Simulation summary

| formula | space group | case | functional | result | experiment |
|---|---|---|---|---|---|
| Ag2CuAsO4 | P1 | interstitial Mg | the study of a defect (r2SCAN, against HSE06's band edges) | E_form (mid-gap Fermi level, growth conditions favoring the defect) 2.69 eV; formation energy of the interstitial with the Fermi level at midgap, referenced to the pure element -3.33 eV | - |
| Zr4SiN2 | Cmcm | temperature: 1600 | PET-MAD | thermal expansion anisotropy (α_max − α_min along the cell axes) from 300 K to 1600 K in MD with a universal potential 2.1 10⁻⁶/K | - |
| Bi4O4Se3 | Amm2 | - | G₀W₀@r2SCAN (with r2SCAN's spin-orbit coupling added) | theoretical spin-orbit-corrected G0W0 minimum direct gap 1.00 eV; theoretical energy of the minimum direct gap above Eg in G₀W₀ with SO coupling 0.11 eV | - |
| hexagonal Si3Ti5 (0001) | - | - | BEEF-vdW, on RPBE's structures | O adsorption energy (BEEF-vdW) -3.11 eV | - |
| loellingite As2Fe | - | - | r2SCANh | theoretical band gap 1.2 eV | band gap = 0.22 eV (marcasite/loellingite type, thermal gap, from slope Eg/2kT, intrinsic above 170 K, resistivity vs temperature) |
| silver bismuth sulfide Ag3Bi8S13 | No. 12 | - | r2SCAN+rVV10 | magnetic moment per atom 0.0 μB per atom | - |
| titanium fluoride TiF | No. 225 | - | r2SCAN | average volume per atom 13 A^3/atom | - |
| beta-ErLiO2 (011) | - | - | r2SCAN | γ_surf 1.0 J/m² | - |
| cadmium zinc selenide Cd2ZnSe3 | No. 44 | - | DD-r2SCANH with spin-orbit coupling | theoretical band gap 1.9 eV | Cd2ZnSe3 (alloy, P63mc): band gap = 1.99 eV (295 K, photoluminescence) |
| V-Mn-Ga compound V6MnGa | No. 200 | (211) slab | r2SCAN | γ_surf 2.6 J/m² | - |
| Ag2HfTeO6 | R3 | Y on Hf's site | the study of a defect (r2SCAN, against HSE06's band edges, with one trapped carrier's self-interaction removed) | E_form (mid-gap Fermi level, growth conditions favoring the defect) 1.23 eV | - |
| orthorhombic In2Mo3O12 | - | - | r2SCAN | energy gain on self-trapping of an excess electron 0.76 eV; electron polaron level below the CBM 1.82 eV | - |
| thallium vanadium oxide Tl4V2O7 | No. 164 | thallium monovacancy (v_Tl) | the study of a defect (r2SCAN, against HSE06's band edges, with one trapped carrier's self-interaction removed) | E_form (mid-gap Fermi level, growth conditions favoring the defect) 0.11 eV | - |
| magnesium tin nitride MgSnN2 | No. 33 | zinc interstitial (Zn_i) | r2SCAN | ΔM_tot of the cell on adding one Zn atom 0.00 μ_B | - |
| GeK2OS2 | No. 36 | - | r2SCAN | flatness of the Wulff polyhedron 1.539; proportion of the equilibrium particle surface occupied by the dominant facet type 41 %; average surface energy of the equilibrium crystal shape 0.20 J/m²; formation energy of a 5 nm nanoparticle -1.316 eV per atom | - |
| Cu2LiPSe4 | No. 31 | - | r2SCAN+rVV10 | average volume per atom 21 A^3/atom | - |